When B2 YZn (Pm3̄m) (+3% strain applied along the [001] axis) is calculated with DFT (PBEsol) (remark: without LO-TO splitting), the highest zone-center phonon frequency is 146 cm⁻¹.

We ran DFT (PBE) on trinickel silicide (Pm3̄m) (at a pressure of 3 GPa) and found that its mean Fermi velocity is 1.674 10⁵ m/s.

When Al1 Cu1 (P3m1) is calculated with MACE-MPA-0 (machine-learned potential), the volume is 13.8 Å³ per atom. Experimentally, Al1 Cu1 (C2/m) has a volume of 14.03 Å³/atom (diffraction).

We ran rigid-ion Morse (force field) on rutile tin dioxide (P4₂/mnm) (at a pressure of 12 GPa) and found that its volume is 11.4 Å³ per atom. Experimentally, SnO2 (P42/mnm) at ambient pressure has a volume of 11.92 Å³/atom (diffraction).

We ran DFT (PBEsol) on rock-salt barium sulfide (biaxially strained by -0.8% in the (110) plane) and found that its volume is 31.6 Å³ per atom. Experiment gives unstrained BaS (Fm-3m) a volume of 32.58 Å³/atom (diffraction).

When ordered Ga₀.₅Sc₀.₅N (R3m) (same cell size and shape as GaAlN₂) is calculated with CHGNet 0.3.0 (machine-learned potential) (remark: without LO-TO splitting), the highest zone-center phonon frequency is 708 cm⁻¹.

We ran PET-MAD-S 1.6 (machine-learned potential) on α-boron (R3̄m) (at a pressure of 10 GPa) and found that its volume is 6.8 Å³ per atom. In the lab, B (R-3m) at ambient pressure shows a volume of 7.32 Å³/atom (diffraction).

When CoSn (Pm-3m) is calculated with DFT (PBEsol), the density is 9.865 g/cm³, the mean distance to the nearest neighbour is 2.688 Å, the lattice constant a is 3.104 Å and the mean distance from the Sn site to its 8 nearest neighbours is 2.688 Å.

We ran DFT (PBEsol) on antifluorite sodium sulphide (Fm3̄m) (biaxially strained by -3% in the (110) plane) and found that its bulk modulus is 35 GPa. In the lab, unstrained Na2S (antifluorite, Fm-3m) shows a bulk modulus of 49.4 GPa.

We ran DFT (PBEsol) on beta-tin (I4₁/amd) (at a pressure of 2 GPa) and found that its volume is 26.0 Å³ per atom. As measured, Sn (I41/amd) at ambient pressure has a volume of 27.05 Å³/atom (diffraction).

We ran rSCAN on CsAu (Pm-3m) and found that its computed smallest direct gap is 1.792 eV.

When Fe3 Re1 Ti4 (Im3̄m) is calculated with DFT (PBEsol), the formation energy is -0.43 eV per atom.

When silver indium telluride chalcopyrite is calculated with r²SCAN+rVV10 (remark: doubtful: it includes the strain energy of another functional's geometry), the formation energy is -0.33 eV per atom. Experimentally, it has a formation enthalpy of -115.1 kJ/mol (powder, 298 K, solid-state EMF at 420-489 K).

When CsCl-type ruthenium aluminide (-0.8% strain applied along the [110] axis) is calculated with DFT (PBEsol), the volume is 13.1 Å³ per atom. Experiment gives unstrained RuAl (Pm-3m) a volume of 13.39 Å³/atom (diffraction).

We ran r²SCAN+rVV10 on strontium hexaboride (Pm3̄m) and found that its computed band gap is 0.00 eV. In the lab, it shows a band gap of 1.15 eV (cubic hexaboride, single crystal, ARPES).

When hexagonal close-packed sodium is calculated with RPBE, the density of states within about 0.2 eV of the Fermi level is 0.489 states/eV per atom, the mean Fermi velocity is 10.32 10⁵ m/s, the Drude plasma energy (mean over directions) is 5.822 eV, the Drude plasma energy (in the basal plane) is 5.823 eV, the Drude plasma energy (along c) is 5.819 eV and the resistivity times mean free path, ρλ (mean over directions) is 14.66 10⁻¹⁶ Ω m². In experiments on Na (Im-3m), the plasma energy is 5.91 eV (from optical plasma edge, core polarisation neglected) and the plasma energy is 5.7 eV (by fitting optical data).